First-principles data

[GGA-PBEsol] Fe3Ti (Pm-3m, cubic): density = 7.804 g/cm³, mean distance to the nearest neighbour = 2.531 Å, lattice constant a = 3.579 Å, mean distance from the Ti site to its 12 nearest neighbours = 2.531 Å
[r²SCAN] CsGeBi (P63mc, hexagonal): density = 5.907 g/cm³, mean distance to the nearest neighbour = 3.137 Å, lattice constant a = 4.364 Å, lattice constant c = 14.13 Å, mean distance from the Cs site to its 13 nearest neighbours = 4.088 Å
[GGA-PBEsol] Pd2SnSb (Amm2): density = 9.978 g/cm³, mean distance to the nearest neighbour = 2.765 Å, lattice constant a = 4.245 Å, lattice constant b = 3.460 Å, lattice constant c = 10.27 Å, mean distance from the Pd site to its 8 nearest neighbours = 2.809 Å
[r²SCAN] Ni4SnS4 (I-42m, tetragonal): density = 5.423 g/cm³, mean distance to the nearest neighbour = 2.257 Å, lattice constant a = 5.200 Å, lattice constant c = 10.91 Å, mean distance from the Sn site to its 10 nearest neighbours = 2.561 Å
[r²SCAN] La3RuIn (Fmmm): density = 7.340 g/cm³, mean distance to the nearest neighbour = 2.958 Å, lattice constant a = 6.934 Å, lattice constant b = 10.11 Å, lattice constant c = 16.34 Å, mean distance from the In site to its first shell of neighbours = 2.804 Å
[r²SCAN] Ba2ZnAsBi (Cmc21, orthorhombic): density = 5.942 g/cm³, mean distance to the nearest neighbour = 2.879 Å, lattice constant a = 4.506 Å, lattice constant b = 18.34 Å, lattice constant c = 8.441 Å, mean distance from the Zn site to its 2 nearest neighbours = 2.546 Å
[GGA-PBEsol] gallium(II) sulfide (P63/mmc, hexagonal), starting prototype: wurtzite (remark: doubtful): density = 4.028 g/cm³, lattice constant a = 4.373 Å; vs expt.: GaS (hexagonal, P63/mmc): density 3.75 g/cm³
[r²SCAN] Rh2Ta (C2/m, monoclinic): density = 14.22 g/cm³, mean distance to the nearest neighbour = 2.679 Å, lattice constant a = 8.646 Å, lattice constant b = 3.946 Å, lattice constant c = 5.470 Å, β of the conventional cell = 104.5 °
[r²SCAN] MoVP2 (P63/mmc, hexagonal): density = 6.268 g/cm³, mean distance to the nearest neighbour = 2.406 Å, lattice constant a = 3.186 Å, lattice constant c = 12.59 Å, mean distance from the V site to its 6 nearest neighbours = 2.392 Å
[r²SCAN] CdSnAs2 (Ama2): density = 5.540 g/cm³, mean distance to the nearest neighbour = 2.608 Å, lattice constant a = 8.688 Å, lattice constant b = 8.667 Å, lattice constant c = 12.13 Å; vs expt.: CdSnAs2 (chalcopyrite, I-42d): density 5.72 g/cm³
[r²SCAN] CoCsS2 (R3m, rhombohedral): density = 5.110 g/cm³, mean distance to the nearest neighbour = 2.587 Å, lattice constant a = 3.569 Å, lattice constant c = 22.62 Å, mean distance from the Co site to its 6 nearest neighbours = 2.337 Å
[GGA-PBEsol] LiNa2SbS4 (I-4, tetragonal): density = 2.685 g/cm³, mean distance to the nearest neighbour = 2.510 Å, lattice constant a = 6.880 Å, mean distance from the S site to its 2 nearest neighbours = 2.381 Å
[r²SCAN] Ti7Ir (I4/mmm, tetragonal): density = 6.691 g/cm³, mean distance to the nearest neighbour = 2.723 Å, lattice constant a = 4.504 Å, lattice constant c = 12.90 Å, shortest distance from Ir to another atom = 2.699 Å
[r²SCAN] Cu2AgNi3Sb2 (R3m, rhombohedral): density = 9.421 g/cm³, mean distance to the nearest neighbour = 2.557 Å, lattice constant a = 4.267 Å, lattice constant c = 21.95 Å, mean distance from the Sb site to its 14 nearest neighbours = 2.836 Å
[HSE06+D3] C14H14Cl2N2OHg (P-1): density = 2.183 g/cm³, mean distance to the nearest neighbour = 1.252 Å, lattice constant a = 7.776 Å, lattice constant b = 9.249 Å, lattice constant c = 10.62 Å, mean distance from the Hg site to its 4 nearest neighbours = 2.398 Å; vs expt.: a = 7.972, b = 9.355, c = 10.602 Å (single crystal, 293 K, single-crystal X-ray diffraction, on the paper's own axes)
[GGA-PBEsol] cadmium selenide (P63/mmc, hexagonal): density = 7.050 g/cm³, mean distance to the nearest neighbour = 2.825 Å, lattice constant a = 3.983 Å, lattice constant c = 6.561 Å, mean distance from the Cd site to its 8 nearest neighbours = 2.939 Å; vs expt.: CdSe (P63mc): density 5.74 g/cm³ (300 K)